Within HSE06@PBE, PbF2 (space group Fm-3m) (started as fluorite) is found to have a calculated energy band gap of 5.67 eV. As measured, it has a band gap of 5.84 eV (298 K, reflectance).

Within hybrid DFT (HSE06), Cd₃ZnTe₂Se₂ (space group Pm) (-1.5% biaxial strain in the (001) plane) is found to have a calculated energy band gap of 1.36 eV.

Within DFT-PBEsol, Nb5V2C3N4 (space group Imm2) (+2.4% biaxial strain in the (001) plane) is found to have a calculated energy band gap of 0.00 eV.

Within DFT (r2SCAN), MgS (space group P63mc) is found to have a calculated energy band gap of 4.04 eV.

Cd₂SeTe (space group P4̄m2) was studied in hybrid DFT (HSE06), where its calculated energy band gap equals 1.23 eV.

Within GW (G0W0@PBE), MgZn3O4 (space group Pm) is found to have a calculated energy band gap of 2.81 eV. In experiments on Mg0.25Zn0.75O (alloy, wurtzite, P63mc), the band gap is 3.8 eV (film, 300 K, optical absorption).

Within DFT (LDA), Ti8Si5Ge3 (space group Pm) is found to have a calculated energy band gap of 0.00 eV.

TaN (space group I4₁md) (-1% biaxial strain in the (001) plane) was studied in rev-vdW-DF2, where its calculated energy band gap equals 0.56 eV. As measured, unstrained TaN (ε, hexagonal, P-62m) has a band gap of 0 eV (a metal, no gap).

Within PBE+D3(BJ), RuSe₂ (space group Pa3̄) is found to have a calculated energy band gap of 0.24 eV. Experimentally, it has a band gap of 0.9 eV.

SiO₂ (space group P6₂22) was studied in HSE06+D3(BJ)-ATM, where its calculated energy band gap equals 7.50 eV. Experimentally, SiO2 (amorphous, fused silica) has a band gap of 9.0 eV (298 K).

Within WC, CuAu-type NiPt is found to have a calculated energy band gap of 0.00 eV. Experiment gives Pt0.5Ni0.5 (alloy, disordered fcc, Fm-3m) a band gap of 0 eV (a metal, no gap).

Within WC, LaCuSbCl (space group R3m) is found to have a calculated energy band gap of 1.44 eV.

CuZnAs (space group F-43m) was studied in DFT-PBE, where its calculated energy band gap equals 0.00 eV.

Within TPSS, Sr₂ScNbO₆ (space group Pmm2) is found to have a calculated energy band gap of 1.52 eV.

α-Si₃N₄ was studied in DFT (r2SCAN), where its calculated energy band gap equals 5.27 eV. In the lab, it shows an optical gap of 5.6 eV (powder, diffuse reflectance edge).

hexagonal BN was studied in rev-vdW-DF2, where its calculated energy band gap equals 3.50 eV. Experiment gives it a band gap of 6.0 eV (hexagonal, direct).

Within HSE06@PBE, KInP₂S₇ (space group C2) (+3% biaxial strain in the (010) plane) is found to have a calculated energy band gap of 3.02 eV.

4H-ZnS (+1.6% biaxial strain in the (0001) plane, other dimensions held) was studied in HSE06@PBE, where its calculated energy band gap equals 3.27 eV. Measurements on unstrained ZnS (4H, P63mc) find a band gap of 3.85 eV.

2H-Ag was studied in RPBE, where its calculated energy band gap equals 0.00 eV. As measured, Ag (Fm-3m) has a band gap of 0 eV (a metal, no gap).

Li4PbO4 (space group Cmcm) was studied in PBE0@PBE, where its calculated energy band gap equals 3.71 eV.

SnSi₇C₈ (space group P3m1) was studied in HSE06@PBE, where its calculated energy band gap equals 1.48 eV.

Pb₂TiSnO₆ (space group Pmm2) was studied in hybrid DFT (HSE06), where its calculated energy band gap equals 3.15 eV.

Within DFT (r2SCAN), Pd₂GeSi (space group P2₁/m) (+0.75% biaxial strain in the (010) plane) is found to have a calculated energy band gap of 0.00 eV.

Within DFT-PBEsol, RuFe₃Si₄ (space group R3) (-0.5% biaxial strain in the (0001) plane) (remark: doubtful: the gap is so narrow that the bands may be crossed or inverted) is found to have a calculated energy band gap of 0.11 eV.